Simulation summary

With PBEsol, we obtain for Cd2 S4 Si1 in I$\bar{4}$2m (+3% uniaxial deformation along [100], cell otherwise fixed) a calculated smallest direct gap of 2.366 eV.
With r2SCAN, we obtain for Ag1 B1 Ge1 O4 in I$\bar{4}$ a calculated smallest direct gap of 2.995 eV.
With HSE06, we obtain for Al1 As1 O4 in I$\bar{4}$ a calculated smallest direct gap of 6.521 eV.
With optB88-vdW, we obtain for Al2 As5 Ga2 In1 in I$\bar{4}$m2 (uniaxial strain ∥ [110]: -3%) a calculated smallest direct gap of 0.466 eV.
Calculations on Hf1 Na2 O6 Se1 in R$\bar{3}$ (using the Na$_{2}$HfTeO$_{6}$ cell parameters) with MS1 yield a calculated smallest direct gap of 1.623 eV.
Calculations on Cu1 Hg2 In1 Se4 in I$\bar{4}$ with HSE06 yield a calculated smallest direct gap of 0.298 eV and a directional harmonic mean hole mass ⟨1/m$_{h}$*⟩⁻¹ of 0.089 m0.
With PBEsol, we obtain for Ag2 Ba1 S2 Se1 Sr1 in Cm (pressure: 3 GPa) a calculated smallest direct gap of 1.070 eV.
With r2SCAN0, we obtain for Al1 As3 Ga3 Sb1 in Amm2 (remark: doubtful: differences from other cells or methods may come from unequal k-meshes, smearings or other settings) a calculated smallest direct gap of 1.902 eV.
Calculations on Cd1 Mg1 S2 in P$\bar{4}$m2 with r2SCANh yield a calculated smallest direct gap of 3.228 eV.
Calculations on Bi1 Br1 S1 in P2$_{1}$/m with DD-RSH-CAM yield a calculated smallest direct gap of 2.946 eV. In the lab, Bi1 Br1 S1 (Pnma) shows a smallest direct gap of 2.03 eV (film, photothermal deflection spectroscopy).
Calculations on LiAgMgSiSe3Te in P1 with evGW0@PBEsol yield a calculated smallest direct gap of 2.566 eV.
With r2SCAN, we obtain for La2 O2 S3 Sr2 in C2/m a calculated smallest direct gap of 2.747 eV.